Calculated properties

Calculations on Lu$_{3}$Sc$_{2}$N$_{5}$ (space group R$\bar{3}$m) with PBE yield an average volume per atom of 12.7 Å³ per atom.
Calculations on Ba2Sb (space group Pnma) with PBE yield an average volume per atom of 43.3 Å³ per atom.
With PBE+D3(BJ), we obtain for GaS (space group P$\bar{6}$m2) (-1.5% isotropic strain within the (0001) plane) an average volume per atom of 20.9 Å³ per atom. Measurements on unstrained GaS (P63/mmc) find a volume of 21.57 Å³/atom (diffraction).
Calculations on WMoS$_{2}$Se$_{2}$ (space group P$\bar{6}$m2) (-3% isotropic strain within the (0001) plane) with LDA yield an average volume per atom of 17.3 Å³ per atom.
Calculations on Nb$_{2}$CrN$_{3}$ (space group P$\bar{6}$m2) (under 4 GPa) with CHGNet 0.3.0 (machine-learned potential) yield an average volume per atom of 10.1 Å³ per atom.
With LDA, we obtain for SnGeS$_{2}$ (space group P4mm) an average volume per atom of 21.5 Å³ per atom.
With rigid-ion Morse (force field), we obtain for cubic SrSnO3 (space group Pm-3m) (at 10 GPa) an average volume per atom of 12.7 Å³ per atom. Experimentally, SrSnO3 (Pnma) at ambient pressure has a volume of 13.07 Å³/atom (diffraction).
Calculations on WSe3 (space group P-1) with PBEsol yield an average volume per atom of 22.5 Å³ per atom.